First-principles data

tetragonal Cd2HfZn3 intermetallic (P4/mmm); mBEEF; density of states within about 0.2 eV of the Fermi level 0.292 states/eV per atom
tetragonal ScCuAg2 intermetallic (P4mm); hybrid DFT (HSE06); density of states within about 0.2 eV of the Fermi level 0.356 states/eV per atom; mean Fermi velocity 6.843 10⁵ m/s
tetragonal Zr2TiCu intermetallic (P42/mmc); DFT (PBEsol); density of states within about 0.2 eV of the Fermi level 1.296 states/eV per atom; shear modulus (Hill average) 41.36 GPa; Young's modulus (Hill average) 110.8 GPa; elastic constant C11 208.0 GPa; elastic constant C12 68.03 GPa; elastic constant C13 71.51 GPa
NiAgCu3 (Imm2), +1.5% biaxial strain in the (001) plane; hybrid DFT (HSE06); density of states within about 0.2 eV of the Fermi level 0.274 states/eV per atom; energy relative to the unstrained cell 2.396 meV/atom; mean in-plane stress, positive in tension 1.946 GPa
hexagonal lanthanum copper telluride (LaCuTe) (P-6m2); DFT (r2SCAN); density of states within about 0.2 eV of the Fermi level 0.214 states/eV per atom; Drude plasma energy (mean over directions) 1.753 eV; Drude plasma energy (in the basal plane) 1.854 eV; Drude plasma energy (along c) 1.532 eV; resistivity times mean free path, ρλ (mean over directions) 76.57 10⁻¹⁶ Ω m²; resistivity times mean free path, ρλ (in the basal plane) 74.34 10⁻¹⁶ Ω m²
tetragonal lanthanum nickel phosphide (LaNi2P2) (I4/mmm); DFT (LDA); density of states within about 0.2 eV of the Fermi level 0.416 states/eV per atom
tetragonal HfTiNbSn intermetallic (P4mm); DFT (LDA); density of states within about 0.2 eV of the Fermi level 0.725 states/eV per atom; mean Fermi velocity 3.653 10⁵ m/s
tetragonal CGe2Si (P-4m2), ε_[110] = +1.5%, uniaxial; DFT (LDA); density of states within about 0.2 eV of the Fermi level 0.062 states/eV per atom; energy relative to the unstrained cell 1.529 meV/atom; uniaxial stress, positive in tension 2.279 GPa
cubic ordered Ta0.5Nb0.5Co3 (Fm-3m), +3% (110) biaxial strain; vdW-DF-cx; density of states within about 0.2 eV of the Fermi level 1.080 states/eV per atom; energy relative to the unstrained cell 32.16 meV/atom; mean in-plane stress, positive in tension 14.40 GPa
A15 GeV3, ε_[001] = -0.5%, uniaxial; DFT (r2SCAN); density of states within about 0.2 eV of the Fermi level 1.398 states/eV per atom; energy relative to the unstrained cell 0.042 meV/atom; uniaxial stress, positive in tension -0.684 GPa
Sb4AlN5 (I-4m2); DFT (r2SCAN); density of states within about 0.2 eV of the Fermi level 0.359 states/eV per atom
NiSi2 (I4/mcm), on the lattice of NiAl2; DFT (r2SCAN); density of states within about 0.2 eV of the Fermi level 0.379 states/eV per atom; Drude plasma energy (mean over directions) 5.389 eV; Drude plasma energy (in the basal plane) 5.768 eV; resistivity times mean free path, ρλ (mean over directions) 11.80 10⁻¹⁶ Ω m²; resistivity times mean free path, ρλ (in the basal plane) 10.39 10⁻¹⁶ Ω m²; vs observed: unstrained NiSi2 (Fm-3m): plasma energy = 4.6 eV (Drude fit to optical constants); unstrained NiSi2 (Fm-3m): plasma energy = 4.6 eV